DFT results

Q: What does PBEsol give for rhombohedral Ti₂ZrHfN₄ in R3m, rhombohedral (at a pressure of 6 GPa)?
A: The density of states within about 0.2 eV of the Fermi level is 0.328 states/eV per atom.

Task: estimate the WC result for MgZn2Bi2 in P-3m1.
Answer: density of states within about 0.2 eV of the Fermi level 0.227 states/eV per atom

Q: What does r²SCAN give for monoclinic CuBSSe in Cc, monoclinic?
A: The median energy of the optical transitions is 5.409 eV.

Q: What does PBEsol give for trigonal Ni₉Pt₂Co in P3̄m1, trigonal (+0.5% (0001) biaxial strain)?
A: The strain normal to the (0001) plane is -0.332 %.

Q: What does HISS give for FeCo2Ni in I-4m2 (+0.8% biaxial strain in the (001) plane) (remark: doubtful: the cells may be in different spin or electronic states, so their differences needn't come from the stated change)?
A: The density of states within about 0.2 eV of the Fermi level is 0.361 states/eV per atom, the spin polarisation near the Fermi level is -45.75 % and the largest spin moment on one atom is 3.411 μB.

Q: What does rev-vdW-DF2 give for 3R-TaS2 in R3m?
A: The volume is 19.3 Å³/atom.
Experimentally, TaS2 (Fmm2) has a volume of 35.06 Å³/atom (diffraction).

Q: What does MACE-MPA-0+D3(BJ) (machine-learned potential) give for monoclinic HgCa₂O₂I₂ in C2/m, monoclinic?
A: The bulk modulus is 43 GPa.

Q: What does PBEsol give for tetragonal Cd₂B₂SiO₇ in P4̄2₁m, tetragonal?
A: The formation energy is -2.17 eV/atom.

Task: estimate the r²SCAN result for triclinic WMo₃Zr₂O₁₆ in P1, triclinic (-0.5% (001) biaxial strain).
Answer: computed smallest direct gap 3.405 eV

Q: What does SevenNet-0 (machine-learned potential) give for tetragonal CoRu₃Ta₄ in I4/mmm, tetragonal?
A: The elastic constant C44 is 37.37 GPa, the Poisson's ratio (Hill average) is 0.447, the longitudinal speed of sound in a polycrystal is 3.771 km/s, the transverse speed of sound in a polycrystal is 1.172 km/s and the elastic Debye temperature is 158.0 K.

Q: What does PBEsol+DMFT give for tetragonal Co₄FeCr₃ in I4/mmm, tetragonal?
A: The largest lasting moment of a d shell in the paramagnet is 0.838 μB, the largest instantaneous moment of a d shell is 2.040 μB and the mass enhancement of the quasiparticles is 1.620.

Q: What does r²SCAN give for triclinic BiSn₂SbTe₅ in P1, triclinic?
A: The volume is 35.0 Å³/atom.